AlIn3As4 (space group Cm)
functional: PET-OMat-S (machine-learned potential)
formation energy: -0.28 eV/atom

zinc-blende GaSb, +1% (001) biaxial strain
functional: DFT-PBEsol
volume: 28.8 A^3/atom

Sb₄Se₃Te₃ (space group P1̄, No. 2), +1% (001) biaxial strain
functional: PET-OMat-S+D3(BJ) (machine-learned potential)
strain energy: 0.878 meV/atom
mean in-plane stress σ_∥ (positive = tensile): 0.489 GPa

Nb₂Se₇TeW₂ (space group P3m1, No. 156)
functional: GFN1-xTB (tight binding)
average DOS within approximately ±0.4 eV of the Fermi level: 0.566 states/eV per atom
isotropic shear modulus μ (Hill approximation): 24.79 GPa
Young's modulus E in the Hill approximation: 65.10 GPa
C11: 117.1 GPa
C12: 27.17 GPa
C13: 25.17 GPa

HfMoO₈TiW (space group Pmmm, No. 47), -2% (100) biaxial strain
functional: PET-OMat-S (machine-learned potential)
strain energy: 9.281 meV/atom
mean in-plane stress σ_∥ (positive = tensile): -6.383 GPa

Hf₂LaNaO₆ (space group P4/mmm, No. 123)
functional: MACE-MPA-0 (machine-learned potential)
remark: without LO-TO splitting
ω_max(Γ): 789 cm-1

GePdPtSi (space group Pm, No. 6)
functional: DFT-PBE
average DOS within approximately ±0.2 eV of the Fermi level: 0.304 states/eV per atom

LuNi2B2C (space group I4/mmm)
functional: r²SCAN+rVV10
remark: doubtful: it includes the strain energy of another functional's geometry
formation energy: -0.58 eV/atom

Al₃InO₆ (space group Cm, No. 8), +0.5% (001) biaxial strain
functional: PBE+D3(BJ)
volume: 10.8 A^3/atom

Ni (space group Fm3̄m, No. 225), ferromagnetically ordered
functional: DFT-PBEsol
average DOS within approximately ±0.4 eV of the Fermi level: 1.527 states/eV per atom
spin polarisation of the electronic states near the Fermi level: -65.61 %
largest local magnetic moment (spin contribution): 0.628 μ_B
expt.: Ni (Fm-3m): ordered moment 0.6 μB (for Ni, reduced to saturation at 0 K)

S₈Ta₃W (space group Cmmm, No. 65)
functional: rSCAN
average DOS within approximately ±0.4 eV of the Fermi level: 0.510 states/eV per atom

InCoAu2Sn2 (space group Immm)
functional: DFT-PBEsol
mass density: 11.58 g/cc
mean NN distance: 2.737 Å
cell parameter a: 3.191 Å
b lattice parameter: 4.335 Å
lattice constant c: 16.69 Å
average distance from the Co site to its 8 nearest neighbors: 2.672 Å

PaCl4 (space group I41/amd), on the lattice of PaBr4
functional: r²SCANh+D4
calculated band gap: 2.10 eV

HfTaAlC (space group P-6m2)
functional: DFT-r2SCAN
volume: 15.2 A^3/atom

GeSi3 (space group R3m), at 1 GPa
functional: GW (G₀W₀@PBE)
calculated band gap: 1.02 eV

AuI (space group P6₃mc, No. 186)
functional: DFT-PBE
lowest optical-branch frequency at the BZ center (negative for an imaginary mode): 14.54 cm-1

NbO₈TaTi₂ (space group Pm, No. 6), +2.4% (100) biaxial strain
functional: PET-OMat-S (machine-learned potential)
volume: 11.7 A^3/atom

LaPd2As2 (space group P4/mmm)
functional: DFT-PBE
remark: without LO-TO splitting
ω_max(Γ): 196 cm-1

AsBrCd₂ (space group P3m1, No. 156)
functional: PET-OMAD-S+D3(BJ) (machine-learned potential)
remark: doubtful: the cell is unstable against strain in DFT
B_0: 34 GPa

wurtzite AlP, at p = 1.5 GPa
functional: PBE+D3
remark: without LO-TO splitting
ω_max(Γ): 443 cm-1

Al₂BaHfO₆ (space group P4/mmm, No. 123), at p = 20 GPa
functional: HSE06@PBE
calculated band gap: 3.92 eV

GaInO₃ (space group R32, No. 155)
functional: mBJ
calculated band gap: 3.68 eV
expt.: GaInO3 (β-Ga2O3 type, C2/m): band gap 3.3 eV (approximate)

alpha-cristobalite O₂Si, at p = 1.5 GPa
functional: Vashishta (force field)
lowest optical-branch frequency at the BZ center (negative for an imaginary mode): 69.72 cm-1

Al₃As₈B₅ (space group Pm, No. 6), at p = 6 GPa
functional: PW91
average DOS within approximately ±0.4 eV of the Fermi level: 0.218 states/eV per atom

Ge₂HfO₈Sn (space group Cmm2, No. 35), under biaxial strain of +2.25% in the (001) plane, other dimensions fixed
functional: DFT-PBEsol
calculated minimum direct band gap: 1.418 eV

WNbS2Se2 (space group P3m1), +0.8% biaxial strain in the (0001) plane
functional: GFN1-xTB (tight binding)
average DOS within approximately ±0.2 eV of the Fermi level: 0.784 states/eV per atom
strain energy: 1.320 meV/atom
mean in-plane stress σ_∥ (positive = tensile): 1.311 GPa

Al₂BGa₂P₅ (space group R3m, No. 160), uniaxial strain ε = -3% along [112̄0]
functional: PET-OMat-S+D3(BJ) (machine-learned potential)
volume: 18.1 A^3/atom

AlCuO₆Sn₂ (space group R3, No. 146)
functional: MACE-MPA-0 (machine-learned potential)
isotropic shear modulus μ (Hill approximation): 64.77 GPa
Young's modulus E in the Hill approximation: 171.9 GPa
C11: 294.9 GPa
C12: 151.8 GPa
C13: 99.05 GPa
C33: 228.6 GPa

CSi₉ (space group Cm, No. 8), uniaxial strain ε = -1.2% along [001]
functional: Tersoff (force field)
volume: 17.4 A^3/atom

CGePb₂ (space group P3m1, No. 156), at p = 2 GPa
functional: rev-vdW-DF2
volume: 23.2 A^3/atom

O₈SiSn₃ (space group Pmmm, No. 47)
functional: HSEsol
calculated band gap: 2.49 eV

GeSe₂Sn (space group R3̄m, No. 166), +1.5% (112̄0) biaxial strain
functional: DFT-PBE
calculated band gap: 0.00 eV